DFT results

* cubic mercury telluride (#216): GGA-PBE atomic volume 36.9 A^3/atom [experiment: volume 33.50 Å³/atom (diffraction)]
* nickeline (nickel arsenide) (#194), under an applied pressure of 2 GPa: LDA atomic volume 13.5 A^3/atom [experiment: NiAs (P63/mmc) at ambient pressure: volume 14.07 Å³/atom (diffraction)]
* Sc2AlN3 (#164), (10-10)-plane biaxial strain: +1%: PET-OMat-S (machine-learned potential) atomic volume 10.7 A^3/atom
* ScAlN2 (#156), (0001)-plane biaxial strain: +0.8%: GGA-PBEsol atomic volume 12.3 A^3/atom
* MgCN2 (magnesium cyanamide) (#166): LDA atomic volume 10.4 A^3/atom
* TaRhCo2 (#123): PET-OMat-S (machine-learned potential) atomic volume 13.0 A^3/atom
* rock-salt magnesium selenide, under an applied pressure of 3 GPa: GGA-PBEsol atomic volume 19.4 A^3/atom
* Ta3HfC4 (Pm-3m): r²SCAN atomic volume 11.4 A^3/atom
* Zr3TiN4 (#65): GGA-PBE atomic volume 11.6 A^3/atom
* CuAl2-type Ta2Ni (#140): GGA-PBE atomic volume 15.7 A^3/atom [experiment: volume 15.69 Å³/atom (diffraction)]
* Na4HCl3 (Pm-3m): GGA-PBE atomic volume 21.9 A^3/atom
* B2 YZn: LDA atomic volume 20.9 A^3/atom [experiment: volume 22.90 Å³/atom (diffraction)]